Crystal  Space group  System  Functional  Remark  Cell volume per atom [Å³ per atom]  experiment
HfZr3O8  P-4m2  -  DFT (PBEsol)  -  11.0  -
Y₂PCl₃  P4/mmm  -  DFT (PBEsol)  -  26.1  -
Hf₃Nb₄C₃N₄  Cm  uniaxial strain ∥ [010]: -0.5%  SevenNet-l3i5 (machine-learned potential)  -  11.6  -
indium antimonide (InSb)  -  -  DFT (r2SCAN)  -  35.2  volume = 33.98 Å³/atom (diffraction)
Sc₂Ga₂P₂SbAs  Pmm2  -  SevenNet-0 (machine-learned potential)  doubtful: it relaxed to a cell whose proportions differ from the given one's by over 8%  26.1  -
PbBi  P6̄m2  -  DFT (PBEsol)  -  30.1  -
magnesium germanium nitride (MgGeN₂)  R3m  (0001) in-plane biaxial strain of -1%  DFT (PBE)  -  12.1  -
BSb  F-43m  -  DFT (r2SCAN)  -  18.2  -
HfTiTa₂Nb₂C₆  P3m1  uniaxial strain ∥ [0001]: -1.2%  PET-OMat-S (machine-learned potential)  -  11.3  -
Rb₄PtPdF₁₂  R3̄m  external pressure of 3 GPa  PET-MAD-S 1.6+D3(BJ) (machine-learned potential)  -  15.3  -
Zr₅TaC₄  P3m1  -  r2SCAN+rVV10  -  15.3  -
NbMo₂CN₂  P6̄m2  (112̄0) in-plane biaxial strain of +1%  DFT (PBEsol)  -  10.4  -
HfVO₄  P2₁  spin-restricted  DFT (PBE)  -  10.4  -
MgZn₅O₆  P3m1  (0001) in-plane biaxial strain of +1%  DFT (PBE)  -  12.5  -
BiSbSe₃  P2₁/m  -  PBE+D3(BJ)  -  27.2  -
Zr₂Al  I4/mcm  -  PET-OMat-S (machine-learned potential)  -  21.0  -
HfCoIrSi₂  Cmme  -  DFT (PBEsol)  -  14.1  -
GaAlCO  P3m1  external pressure of 5 GPa  PET-OMat-S (machine-learned potential)  -  11.9  -
DyFeCo4  P-6m2  +0.5% biaxial strain in the (0001) plane  SevenNet-l3i5 (machine-learned potential)  -  14.0  -
spinel LiTi2O4  Fd-3m  +3% biaxial strain in the (001) plane  GFN1-xTB (tight binding)  -  8.2  unstrained LiTi2O4 (Fd-3m): volume = 10.55 Å³/atom (diffraction)
Sn₂GeSi  Pmm2  (001) in-plane biaxial strain of +1%  DFT-LDA  -  27.2  -
KMn₂Se₂O₁₀  C2/m  -  PBE+U  -  15.4  -
Th₃Si₂  P4/mbm  -  SevenNet-l3i5 (machine-learned potential)  -  25.6  volume = 25.50 Å³/atom (diffraction)
SrHfCu₈Ge₂  Cmmm  (010) in-plane biaxial strain of -1.6%  PET-OMAD-S (machine-learned potential)  -  14.3  -